{"compound": "rhombohedral YB", "space_group": "No. 166", "method": "r²SCAN+D4", "density [g/cm^3]": 4.85, "energy above the lowest-energy combination of other phases [meV atom⁻¹]": 67, "total DOS at the Fermi energy [per eV per atom]": 0.83}
{"compound": "monoclinic Ga14TcSiN16", "space_group": "No. 8", "method": "r²SCAN", "shear elastic modulus [GPa]": 104, "modulus of elasticity in tension [GPa]": 265}
{"compound": "Al4CO4", "space_group": "Cmc21", "method": "r²SCAN", "formation enthalpy [eV atom⁻¹]": -2.49, "experimental value": "formation enthalpy -2303 kJ/mol (powder, 298.15 K, vapour pressure measurements)"}
{"compound": "Zr5TiMo12O47Se", "space_group": "P1", "method": "HSE06", "theoretical min. direct gap [eV]": 2.30, "theoretical Eg (with SOC) [eV]": 2.26}
{"compound": "rhombohedral AlV2O4", "space_group": "No. 160", "method": "r²SCAN", "shear elastic modulus [GPa]": 88, "modulus of elasticity in tension [GPa]": 231}
{"compound": "CaUO4", "space_group": "Cmmm", "method": "r²SCAN", "density [g/cm^3]": 6.41, "energy above the lowest-energy combination of other phases [meV atom⁻¹]": 70, "cohesive energy [eV atom⁻¹]": 6.56, "experimental value": "CaUO4 (R-3m): density 7.45 g/cm³"}
{"compound": "monoclinic NbV5C3", "space_group": "No. 12", "method": "r²SCAN", "V/N [Å3/atom]": 11.6}
{"compound": "tetragonal Ti4MoB2HTe", "space_group": "No. 127", "method": "r²SCAN", "magnetic moment per atom [μB per atom]": 0.00}
{"compound": "Pd2InAl", "space_group": "P4/mmm", "method": "r²SCAN", "formation enthalpy [eV atom⁻¹]": -0.72}
{"compound": "orthorhombic Rb2Zn6O7", "space_group": "No. 58", "method": "HSE06", "theoretical energy band gap [eV]": 2.62}
{"compound": "orthorhombic vanadium monosulfide", "space_group": "No. 63", "method": "r²SCAN", "density [g/cm^3]": 4.32, "energy above the lowest-energy combination of other phases [meV atom⁻¹]": 62, "cohesive energy [eV atom⁻¹]": 5.07, "experimental value": "VS (phase not stated): density 4.89 g/cm³"}
{"compound": "rhombohedral MgInTe2", "space_group": "No. 166", "method": "r²SCAN+rVV10", "magnetic moment per atom [μB per atom]": 0.00}
{"compound": "FeSe", "space_group": "I-4m2", "method": "r²SCAN+rVV10", "shear elastic modulus [GPa]": 17, "modulus of elasticity in tension [GPa]": 46}
{"compound": "tetragonal BaCoGa6(102) surface", "space_group": "No. 123", "system": "no spin", "method": "PBEsol", "E_vac − EF [eV]": 3.96}
{"compound": "tetragonal Rh3GaTe", "space_group": "No. 129", "method": "r²SCAN", "density [g/cm^3]": 10.21, "energy above the lowest-energy combination of other phases [meV atom⁻¹]": 60, "cohesive energy [eV atom⁻¹]": 4.66, "total DOS at the Fermi energy [per eV per atom]": 0.41}
{"compound": "Er3Zn4Si4", "space_group": "Fmm2", "method": "r²SCAN", "V/N [Å3/atom]": 18.6}